First-principles data

| Crystal | Symmetry | Case | Method | Remark | Result | experiment |
|---|---|---|---|---|---|---|
| Ga2Ca2Sr | P4/mbm | - | PBEsol | - | formation energy -0.34 eV per atom | - |
| BiGa2Ir4Nb4Sb | I-4 | - | r2SCAN+rVV10 | doubtful | mean electron effective mass 0.27 electron masses | - |
| Al2Ga3As3PSb | C2 | - | HSE06 | - | formation energy -0.46 eV per atom | - |
| Ga2GeS | I-42d | (110) face, 15.8 Å slab | HSEsol | - | calculated smallest direct gap 1.606 eV | - |
| Pd5CrTe | P4/mmm | - | r2SCAN | not the ground state | density of states within about 0.4 eV of the Fermi level 0.760 states/eV per atom; spin polarisation near the Fermi level 61.41 %; largest spin moment on one atom 3.683 μB | - |
| AlAsSiS | P3m1 | 2D form, 1 monolayer | r2SCAN+D4+SOC | - | cleavage energy 0.22 J/m² | - |
| Fe4Co | Fmmm | - | HSEsol | - | density of states within about 0.2 eV of the Fermi level 0.416 states/eV per atom; spin polarisation near the Fermi level -51.94 %; largest spin moment on one atom 2.994 μB | - |
| L12 Pd3Fe | Pm-3m | (311) face, 4.6 Å slab | PBEsol | - | surface energy 1.98 J/m² | - |
| In3Pd3Mg | R-3m | neutral palladium vacancy (VPd), periodic cell with 28 atoms | r2SCAN | - | density of states within about 0.4 eV of the Fermi level 0.372 states/eV per atom | - |
| Ta3W2N5 | Amm2 | neutral N vacancy (site 3 of 5), 50-atom cell, from the pure elements | HSE06 | doubtful: it includes the strain energy of another functional's geometry | formation energy 2.40 eV | - |
| vacancy-ordered double perovskite cesium hexabromotellurate | Fm-3m | neutral cesium vacancy (VCs), periodic cell with 36 atoms | r2SCAN+D4 | doubtful: the moment doesn't fit the electron count, so bands are partly filled on this k-mesh | net spin moment of the cell 0.826 μB; largest spin moment on one atom 0.029 μB | - |
| Ti2MgC | R-3m | - | PBEsol | - | lowest optical phonon at the zone centre (negative if imaginary) 118.6 cm⁻¹ | - |
| Nb8Pd | Fmmm | - | PET-OMAD-S (machine-learned potential) | - | lowest optical phonon at the zone centre (negative if imaginary) 100.3 cm⁻¹ | - |
| zircon-type thulium orthovanadate | - | (100) face, 7.1 Å slab | PBEsol | - | mean distance to the nearest neighbour 1.784 Å; distance between the film's outermost nuclei 6.055 Å; shortest distance between two atoms 1.656 Å | - |
| Zn2Ni3Hf | P-3m1 | - | PET-OMat-S (machine-learned potential) | - | elastic constant C11 224.8 GPa; elastic constant C12 120.1 GPa; elastic constant C13 103.1 GPa; elastic constant C33 237.1 GPa; elastic constant C44 21.35 GPa | - |
| GaFe8 | I4/mmm | neutral iron vacancy (VFe) (8-fold site), 27-atom host supercell, Ga-rich regime | r2SCAN+rVV10 | doubtful: it includes the strain energy of another functional's geometry | formation energy 2.15 eV | - |
| Sn2Rb2O3 | R-3m | neutral rubidium vacancy (VRb) (site 2 of 2), 28-atom cell, chemical potentials of the pure elements | SevenNet-l3i5 (machine-learned potential) | - | formation energy 1.70 eV | - |
| SnIn2Ag12Au | P4mm | neutral silver vacancy (VAg) (site 8 of 8), periodic cell with 32 atoms | PBEsol | - | density of states within about 0.4 eV of the Fermi level 0.307 states/eV per atom | - |
| NiIr3Sc4 | I4/mmm | - | r2SCAN+rVV10 | - | density of states within about 0.4 eV of the Fermi level 0.407 states/eV per atom | - |
| Sn2ZrS2Se4 | Cm | - | rVV10 | - | bulk modulus 32 GPa | - |
| Fe5PtPd4 | P4/mmm | - | PBEsol | - | transverse speed of sound in a polycrystal 2.916 km/s; elastic Debye temperature 409.6 K | - |
| W3MoSe4Te4 | P-6m2 | neutral Se vacancy (next to 3 Mo), 48-atom cell | rVV10 | doubtful | net spin moment of the cell 0.125 μB; largest spin moment on one atom 0.041 μB | - |
| VMo2WS8 | P3m1 | antimony incorporated on the sulfur sublattice (Sb_S) (site 4 of 8), sublattice concentration 1/24 | PBEsol+DMFT | - | largest lasting moment of a d shell in the paramagnet 0.561 μB; largest instantaneous moment of a d shell 1.884 μB | - |
| Mg2GeO4 | Fd-3m | Sn substituting for Ge, 1 in 8 | LDA | - | calculated widest gap near the Fermi level 3.055 eV; calculated gap between filled and empty levels 3.055 eV | Mg2GeO4 (spinel, Fd-3m): optical gap 5.1 eV (film, spectroscopic ellipsometry) |
| Au4RbCs3O4 | Imm2 | - | MACE-MPA-0 (machine-learned potential) | - | bulk modulus 23 GPa | - |
| SnGa2MgN4 | I-42m | indium incorporated on the tin sublattice (InSn), sublattice concentration 1/4 | DD-PBE0 | doubtful | calculated widest gap near the Fermi level 1.423 eV; net spin moment of the cell 1 μB | - |
| silicon(IV) selenide (SiSe2) | Ibam | - | HSE06+D3 | - | lattice constant a 5.891 Å; lattice constant b 10.43 Å; lattice constant c 5.852 Å | a = 5.998 Å (structure determination, on the paper's own axes) |
| Nb3AsSe3 | P63/m | tin incorporated on the arsenic sublattice (SnAs), sublattice concentration 1/4 | r2SCAN | - | lattice constant a 10.03 Å; lattice constant c 3.559 Å; mean distance from the doped site to its 6 nearest neighbours 2.776 Å; change in volume per atom 1.855 % | - |
| ZnCdMgS3 | Imm2 | - | PBEsol | - | volume 22.0 Å³ per atom | - |
| TiHf2NbO8 | Pmm2 | Er substituting for Hf (site 2 of 2), 1 in 4 | PBEsol | - | substitution energy 0.04 eV | - |
| Hf2CSn | R3m | (11-20) face, 9.9 Å slab | HSE06 | doubtful: it includes the strain energy of another functional's geometry | surface energy 2.20 J/m² | - |
| alpha-antimony tritelluride | - | selenium incorporated on the antimony sublattice (SeSb), sublattice concentration 1/14 | r2SCAN+D3(BJ) | - | lattice constant a 4.273 Å; lattice constant c 31.01 Å; mean distance from the doped site to its 6 nearest neighbours 3.428 Å; change in volume per atom -0.076 % | - |